| compound | space group | system | method | remark | result | lab value |
|---|---|---|---|---|---|---|
| HgF2 | P4_2/mnm | - | GGA-PBEsol | doubtful | theoretical E_g (direct) 0.443 eV | - |
| GaHg2AgS4 | I-42m | - | r²SCAN | - | modulus of rigidity (Hill average) 17.11 GPa; VRH Young's modulus 47.07 GPa; C11 77.97 GPa; C12 56.92 GPa; C13 55.99 GPa | - |
| Cd2Pb3Te5 | R-3m | - | LDA | doubtful: it includes the strain energy of another functional's geometry | formation energy per atom -0.3 eV per atom | - |
| VSTe | P2/m | - | GGA-PBEsol | - | theoretical VBM–CBM gap 0.0 eV | - |
| Ti3SiC | Cmcm | - | GGA-PBEsol | without LO-TO splitting | highest optical phonon frequency at Γ 642 cm^-1 | - |
| AlIn2N2As | P3m1 | - | PET-OMAD-S (machine-learned potential) | - | lowest zone-centre optic mode frequency (negative when imaginary) 25.85 cm^-1 | - |
| Zn3Hg2Se2STe2 | P1 | ordered Cm structure with 54% unlike-atom pairs | Stillinger-Weber (force field) | - | configurational energy relative to the ordered Cm structure containing 46% unlike pairs 2.087 meV per atom | - |
| borazine (BNH2) | - | under 1 GPa | PET-MAD-S 1.6+D3(BJ) (machine-learned potential) | - | volume per atom 9 Å^3/atom | BNH2 (P43212) at ambient pressure: volume 10.14 Å³/atom (diffraction) |
| Ni2CaSb2 | I4/mmm | - | LDA | - | N(E) within ~0.2 eV of E_F 0.477 states/eV per atom | - |
| NpBr4 | I41/amd | +2.25% biaxial strain in the (100) plane | PBEsol+U | - | theoretical VBM–CBM gap 0.8 eV | - |
| Ti6MoCu | Pmmm | - | LDA | doubtful: it includes the strain energy of another functional's geometry | energy relative to the ordered I4/mmm structure -0.092 meV per atom | - |
| PtZrTiS6 | P3m1 | - | rev-vdW-DF2 | - | formation energy per atom -1.2 eV per atom | - |
| CrIrTlO6 | P312 | - | GGA-PBEsol | doubtful | theoretical VBM–CBM gap 0.0 eV | - |
| Zn2SeTe | R3m | - | Stillinger-Weber (force field) | - | modulus of rigidity (Hill average) 30.06 GPa; VRH Young's modulus 79.38 GPa; C11 132.5 GPa; C12 61.53 GPa; C13 45.42 GPa; C33 102.7 GPa | - |
| MnBaSi | P2_13 | - | GGA-PBE | - | lattice constant a 6.783 angstrom | - |
| CrCoS2Br2 | - | two-dimensional (2D) nanosheet, uniaxially strained by -2% along a shortest lattice vector | GGA-PBEsol | - | resulting in-plane strain in the transverse direction 0.159 % | - |
| YV2Al4 | I4/mmm | on the lattice of YTi2Al4 | GGA-PBEsol | - | N(E) within ~0.2 eV of E_F 0.646 states/eV per atom | - |
| BiTe | Fm-3m | - | RPA@r²SCAN | - | formation energy per atom 0.0 eV per atom | BiTe (P-3m1): formation enthalpy -34 kJ/mol (298 K, EMF of concentration cells) |
| Bi2SeTe2 | R3m | - | LDA | doubtful: it includes the strain energy of another functional's geometry | formation energy per atom -0.3 eV per atom | Bi2SeTe2 (R-3m): formation enthalpy -101.6 kJ/mol (powder, 298 K, EMF of concentration cells) |
| Ca2SeF2 | P-3m1 | - | GGA-PBEsol | without LO-TO splitting | highest optical phonon frequency at Γ 312 cm^-1 | - |
| Fe9ScY2 | R-3m | - | SevenNet-0 (machine-learned potential) | without LO-TO splitting | highest optical phonon frequency at Γ 325 cm^-1 | - |
| H4Hg2N2BrCl | Pmm2 | +1.2% biaxial strain in the (001) plane | GGA-PBEsol | - | strain energy 0.570 meV per atom; average in-plane stress (tensile positive) 0.597 GPa | - |
| Sn2ZnMgP4O16 | C2/m | - | HSE | doubtful: it includes the strain energy of another functional's geometry | formation energy per atom -2.2 eV per atom | - |
| FeRuPd2 | P3m1 | - | SevenNet-l3i5 (machine-learned potential) | without LO-TO splitting | highest optical phonon frequency at Γ 445 cm^-1 | - |